Simulation summary

r2SCAN+rVV10 gives CaGaAlSe₄ (space group P4/nbm, #125) a calculated band gap of 2.71 eV. r2SCAN+U predicts that InTiF₄ (space group Pnma, #62) has a calculated band gap of 0.96 eV. HSE06+D3 gives Fe₈O₉(OH)₆ (space group C2, #5) a calculated band gap of 3.41 eV. r2SCAN+rVV10 gives Ac₂O₂Se (space group P-3m1, #164) a calculated band gap of 2.70 eV. r2SCAN predicts that TiIrBe2 (space group Fm-3m) has a calculated band gap of 0.00 eV. HSE06 predicts that Th₂TiWN₆ (space group R3, #146) has a calculated band gap of 2.51 eV. HSE06 predicts that CaAlO(AsO₄) (space group C2/c, #15) has a calculated band gap of 4.98 eV. r2SCAN+rVV10 gives CuNi4Se5 (space group Pmma) a calculated band gap of 0.00 eV. r2SCAN+rVV10 gives wurtzite aluminium antimonide a calculated band gap of 1.39 eV. In experiments on AlSb (phase not stated), the band gap is 1.6 eV (indirect, conduction minimum near X). r2SCAN predicts that Y₃AcAu₄Sn₄ (space group P-43m, #215) has a calculated band gap of 0.18 eV. HSE06 gives Mg₃SbN (space group R-3m, #166) a calculated band gap of 1.41 eV. When Mg3SbN (Pm-3m) is measured, the smallest direct gap is 1.3 eV (film, 295 K, optical absorption onset). r2SCAN+rVV10 predicts that K3Mn5Al2O14 (space group Cm) has a calculated band gap of 0.62 eV. r2SCAN+rVV10 gives ZnSn₃Sb₂ (space group I-4m2, #119) a calculated band gap of 0.00 eV. r2SCAN predicts that Mo₉Ge (space group C2/m, #12) has a calculated band gap of 0.00 eV. HSE06 predicts that ST12 germanium has a calculated band gap of 0.94 eV. HSE06 gives AgMg₂InS₄ (space group Cm, #8) a calculated band gap of 1.70 eV.